{"formula": "Lu3RuC", "sg": "P4/mmm", "case": "interstitial He", "xc": "r2SCAN meta-GGA", "remark": "in a cell of 20 atoms", "binding energy of one added He atom [eV]": -1.97, "volume that one added He atom takes up [Å³]": 5.1}
{"formula": "cubic Rh₂YZr", "sg": "No. 225", "case": "(211)-oriented surface", "xc": "r2SCAN meta-GGA", "surface energy [J/m2]": 1.47}
{"formula": "trigonal Ga₃HfS₂Se₃", "sg": "No. 156", "xc": "r2SCAN meta-GGA", "volume [Å³/atom]": 24.9}
{"formula": "orthorhombic IrSSb", "sg": "No. 29", "xc": "r2SCAN meta-GGA", "volume [Å³/atom]": 18.7, "expt.": "volume = 18.23 Å³/atom (diffraction)"}
{"formula": "CsNa2P11", "sg": "R32", "xc": "r2SCAN meta-GGA", "bulk modulus [GPa]": 18}
{"formula": "orthorhombic neodymium sulfide iodide (NdSI)", "sg": "No. 29", "case": "substitutional phosphorus on the sulfur site", "xc": "r2SCAN+rVV10, against HSE06's band edges", "remark": "4f levels left out", "defect's donor level, below the conduction-band bottom [eV]": 2.05, "defect's acceptor level, above the valence-band top [eV]": 1.18, "defect's deepest level, from the nearer band edge [eV]": 1.18}
{"formula": "cubic AlHfLi₂", "sg": "No. 216", "xc": "r2SCAN meta-GGA", "magnetic moment [μB/atom]": 0.00}
{"formula": "triclinic O₆Sb₂W", "sg": "No. 1", "xc": "r2SCANh", "magnetic moment [μB/atom]": 0.00}
{"formula": "orthorhombic Ir₅Mg₂Nb₅Sb₂Zn₃", "sg": "No. 44", "xc": "r2SCAN meta-GGA", "density [g/cm³]": 10.71, "energy above competing phases [meV/atom]": 101, "cohesive energy [eV/atom]": 5.19}
{"formula": "rhombohedral Ce₆NbO₁₂", "sg": "No. 148", "xc": "r2SCAN meta-GGA", "bulk modulus [GPa]": 146}
{"formula": "orthorhombic NiRh₂Ti", "sg": "No. 63", "xc": "r2SCAN meta-GGA", "shear modulus [GPa]": 77, "Young's modulus [GPa]": 208}
{"formula": "orthorhombic Al₃GaN₄", "sg": "No. 63", "xc": "HSE06 hybrid DFT", "complexity factor of the holes in HSE06": 2.5, "hole mass in HSE06, in the lightest direction [mₑ]": 0.70, "hole mass in HSE06, in the heaviest direction [mₑ]": 2.69, "least vertical distance from the holes' band to the next, near its edge, in HSE06 [eV]": 0.08, "assured complexity factor of the holes in HSE06": 2.5, "assured density-of-states mass of the holes in HSE06 [mₑ]": 2.27}
{"formula": "triclinic O₁₂V₂Y₅", "sg": "No. 2", "xc": "r2SCAN+U", "shear modulus [GPa]": 78, "Young's modulus [GPa]": 200}
{"formula": "cubic MoF6", "sg": "Im-3m", "xc": "optB86b-vdW", "theoretical band gap [eV]": 4.22}
{"formula": "trigonal In₃Rh₂", "sg": "No. 164", "xc": "DFT (PBEsol)", "magnetic moment [μB/atom]": 0.00}
{"formula": "trigonal Al₂Zn", "sg": "No. 164", "xc": "r2SCAN meta-GGA", "density [g/cm³]": 4.27, "energy above competing phases [meV/atom]": 18, "cohesive energy [eV/atom]": 2.87, "states at Fermi level [per eV per atom]": 0.40}
{"formula": "monoclinic BCTi₂", "sg": "No. 12", "case": "dilute solid solution of copper", "xc": "r2SCAN meta-GGA", "heat of solution of Cu [eV]": 2.27, "heat of solution of Cu at saturation [eV]": 2.37, "change of volume by one atom of Cu [Å³]": 10.4, "excess of the heat at saturation over that from the element [eV]": 0.10}
{"formula": "Zn11Fe6Ti6O32", "sg": "R-3m", "xc": "r2SCAN+U", "shear modulus [GPa]": 66, "Young's modulus [GPa]": 175}
{"formula": "rhombohedral CuLuO₂", "sg": "No. 166", "xc": "r2SCAN meta-GGA", "holes' distance to the next band at their edge [eV]": 0.42}
{"formula": "monoclinic Bi₄NiRh", "sg": "No. 10", "xc": "r2SCAN+rVV10", "formation energy [eV/atom]": -0.10}
{"formula": "cubic CsF₃Ga", "sg": "No. 225", "xc": "r2SCAN+rVV10", "density [g/cm³]": 4.93, "energy above competing phases [meV/atom]": 86, "cohesive energy [eV/atom]": 4.10}
{"formula": "monoclinic Al₃As₂Cs₆GaSe₆", "sg": "No. 4", "xc": "r2SCAN+rVV10", "bulk modulus [GPa]": 21}
{"formula": "SbSe2", "sg": "C2/m", "xc": "r2SCAN+rVV10", "volume [Å³/atom]": 27.4}
{"formula": "orthorhombic CoPW", "sg": "No. 62", "xc": "r2SCAN meta-GGA", "volume [Å³/atom]": 11.9}
{"formula": "tetragonal Fe₄SiSnTi₂", "sg": "No. 123", "case": "compare: mixture", "xc": "LDA against the same mixture relaxed again", "energy in LDA above the mixture of its competing phases [meV per atom]": -97}
{"formula": "Tl3VO4", "sg": "Imm2", "xc": "r2SCAN+rVV10", "magnetic moment [μB/atom]": 0.00}
{"formula": "omeiite (As₂Os)", "sg": "No. 58", "xc": "an optimally tuned hybrid (PBE-based, with a spin-orbit correction)", "theoretical excess of the least direct gap over the band gap, by the optimally tuned hybrid [eV]": 0.24}
{"formula": "rhombohedral PbS₂Sc", "sg": "No. 166", "xc": "r2SCAN meta-GGA", "density [g/cm³]": 5.71, "energy above competing phases [meV/atom]": 105, "cohesive energy [eV/atom]": 4.63, "states at Fermi level [per eV per atom]": 0.20}
{"formula": "cubic RuSc₂Sn", "sg": "No. 225", "xc": "r2SCAN meta-GGA", "bulk modulus [GPa]": 105}
{"formula": "rhombohedral Ag₆Pd₁₂Tl", "sg": "No. 148", "case": "(0001)-oriented surface", "xc": "r2SCAN meta-GGA", "surface energy [J/m2]": 1.24}
{"formula": "orthorhombic AgGaMg₃Te₅", "sg": "No. 21", "xc": "r2SCAN+rVV10", "magnetic moment [μB/atom]": 0.00}
{"formula": "tetragonal AsIn₄P₂Sb", "sg": "No. 82", "case": "(100)-oriented surface", "xc": "r2SCAN+rVV10", "surface energy [J/m2]": 0.92}